crystal & symmetry & system & experimental value & theory & ionization potential [eV] \\
\hline
Ga2Sn2S5(100) slab & Pna2_1, No. 33 & - & - & r²SCAN & 5.30 \\
Cs2SiF6 & Fm-3m & (111) surface & - & r2SCAN+rVV10 & 7.86 \\
GeSi2C3 & Cmc21 & (010) surface & - & r2SCAN+rVV10 & 5.59 \\
LiZr2N3(010) slab & Immm, No. 71 & - & - & r²SCAN & 4.24 \\
ZnSi(BO3)2(10-14) slab & R-3, No. 148 & - & - & r²SCAN & 7.64 \\
K6Bi2O(10-1) slab & C2/c, No. 15 & - & - & r2SCAN+rVV10 & 1.83 \\
Al5Cr2V5O18(001) slab & P-1, No. 2 & - & - & r²SCAN & 4.26 \\
Cu3Ga7Al4(NH3)4Se18 & C2 & (100) surface & - & r2SCAN+rVV10 & 1.85 \\
Fr2Pd3Se4 & Fmmm & (001) surface & - & r²SCAN & 3.51 \\
Ca5Ta4O15(0001) slab & P-3m1, No. 164 & - & - & r²SCAN & 5.88 \\
Fe2O3 & Imm2 & (100) surface & Fe2O3 (hematite (alpha, corundum type), R-3c): ionisation energy = 6.6 eV (film, photoelectron spectroscopy) & r²SCAN & 6.16 \\
Cs8PdI6(112) slab & I4/mmm, No. 139 & - & - & r2SCAN+rVV10 & 2.82 \\